compound & symmetry & case & method & remark & result & lab value \\
\hline
SnO & Pmn2_1 & shear strain of +1.2% between the [100] and [001] directions & DFT-LDA & - & E_strained − E_unstrained 0.197 meV atom⁻¹; shear stress 0.298 GPa & - \\
Mn3Si & Fm-3m & -2.4% uniaxial strain along [001] & PET-OMat-S (machine-learned potential) & - & E_strained − E_unstrained 5.245 meV atom⁻¹; σ_uniaxial (tensile > 0) -6.329 GPa & - \\
In2AlN2Sb & P3m1 & - & r2SCAN+SOC & doubtful & DOS within ~0.4 eV of EF 0.151 states/eV per atom & - \\
CaCd2GaAl & C2 & - & DFT (PBEsol) & - & DOS within ~0.4 eV of EF 0.332 states/eV per atom; Γ-point frequency of the computational cell's topmost phonon branch 262.0 1/cm & - \\
MgNb2Ni3 & P4/mmm & -0.8% biaxial strain in the (001) plane & DFT (PBEsol) & without LO-TO splitting & maximum zone-center phonon frequency (no LO-TO splitting) 291 1/cm & - \\
Sc3Cu2Zn & P4/mmm & +0.5% uniaxial strain along [110] & r2SCAN+D3(BJ)-ATM & - & DOS within ~0.2 eV of EF 0.622 states/eV per atom; E_strained − E_unstrained 0.208 meV atom⁻¹; σ_uniaxial (tensile > 0) 0.625 GPa & - \\
ThNBr & P4/nmm & -1% equibiaxial strain in (001) & DFT-LDA & doubtful: it relaxed to a cell whose proportions differ from the given one's by over 8% & computed band gap Eg 2.17 eV & - \\
BaRhSbO6 & P312 & - & r2SCAN meta-GGA & - & mean atomic volume 15.4 Å^3/atom & - \\
Zn2Cd2Se2TeS & P1 & - & DFT (PBEsol) & - & speed of sound (shear waves, polycrystal) 1.956 km/s; Debye temperature (elastic) 221.9 K & - \\
rock salt InAs & Fm-3m & -1% equibiaxial strain in (001) & r2SCAN meta-GGA & without LO-TO splitting & maximum zone-center phonon frequency (no LO-TO splitting) 130 1/cm & unstrained InAs (zinc blende, F-43m): highest zone-centre phonon 218.7 cm⁻¹ (300 K, micro-Raman backscattering) \\
BaBO3 & P1 & under 4.5 GPa & r2SCAN meta-GGA & - & distance from B to its farthest first-shell neighbor 1.425 Å; relative volume variation -10.56 % & - \\
AlGa3Se2S2 & Pm & - & r2SCAN meta-GGA & - & hole effective mass (harmonic mean over directions) 0.471 m_e & - \\
ZnTiO3 & Cmc21 & - & DFT (PBEsol) & - & total (electronic + ionic) dielectric constant 119.7 & ZnTiO3 (R-3): static permittivity 21 (ceramic, at microwave frequency) \\
AlAsO4 & I-4 & - & PBEsol+D3(BJ) & - & computed band gap Eg 4.61 eV & - \\
SrIn2P2 & R-3m & - & PBEsol+D3(BJ) & - & C33 108.0 GPa; C44 31.28 GPa; ν (Hill average) 0.255; longitudinal sound velocity vl (polycrystalline) 4.631 km/s; speed of sound (shear waves, polycrystal) 2.656 km/s; Debye temperature (elastic) 299.7 K & - \\
Fe2Ga2Si & C2/m & - & r2SCAN meta-GGA & doubtful: two programs disagree under PBEsol & DOS within ~0.4 eV of EF 0.912 states/eV per atom & - \\